First-principles data

crystal, symmetry, measured, theory, remark, result
SnP₂Se₆, "Fdd2, no. 43", -, r2SCAN+rVV10, -, formation energy from the elements -0.20 eV per atom
YTcH₃, "Pm3̄m, no. 221", -, "a learned potential, on a structure that the potential relaxed and DFT didn't", -, "MLIP-relaxed volume (no DFT relaxation) 9.58 Å³ per atom; formation energy from a machine-learning potential on its own relaxed structure without DFT relaxation -0.374 eV per atom; energy relative to competing phases from a machine-learning potential, on a geometry optimized with the potential but not with DFT 174 meV per atom"
trigonal Li₂ZrF₆, -, -, r2SCAN+rVV10, without LO-TO splitting, top zone-centre optical mode 584 cm⁻¹
Ta3Au7Cd6, P4/mmm, -, r2SCAN+rVV10, -, minimum plasma frequency over all directions 2.63 eV; largest principal plasma frequency 6.26 eV; root-mean-square Fermi speed ⟨v_F²⟩^(1/2) 7.84 10⁵ m/s; ρ0λ 14.4 10⁻¹⁶ Ω m²; ρ0λ along the optimal transport axis 10.6 10⁻¹⁶ Ω m²; ρ0λ along the worst transport axis 50.1 10⁻¹⁶ Ω m²
CuHS, P21, -, r2SCAN+D4, -, minimum VB1–VB2 splitting over states near the VBM 0.73 eV; smallest principal effective mass of holes 0.70 m_e; largest principal effective mass of holes 4.36 m_e; VB1–VB2 splitting at the VBM 0.76 eV; mean conduction-band effective mass parallel to the layers 0.42 m_e
Li₂BaCaBi₂, "P3̄m1, no. 164", -, r2SCAN+rVV10, -, density 5.82 g/cm3; energy relative to competing phases -6 meV per atom; atomisation energy per atom 3.14 eV per atom
Sc₂CI₂, "R3̄m, no. 166", -, "r2SCAN+rVV10, averaged at 300 K", -, average effective mass of holes 0.65 m_e
TlBa₂BiS₄, "Cmmm, no. 65", -, r2SCAN+rVV10, -, cell volume per atom 29.8 Å³ per atom
TlInS2, R-3m, "TlInS2 (monoclinic layered, C2/c): band gap 2.23 eV (300 K, optical measurements)", r²SCAN, -, calculated band gap 0.97 eV
Li₆BeO₄, "Fd3̄m, no. 227", -, r²SCAN, -, magnetic moment per atom 0.00 Bohr magnetons per atom
Li₅NBr₂, "Immm, no. 71", -, r2SCAN+rVV10, -, density 2.56 g/cm3; energy relative to competing phases -13 meV per atom; atomisation energy per atom 3.10 eV per atom
Ir₃Si, "I4/mcm, no. 140", -, anisotropic Eliashberg theory in PBEsol, -, anisotropic Eliashberg Tc 1.0 K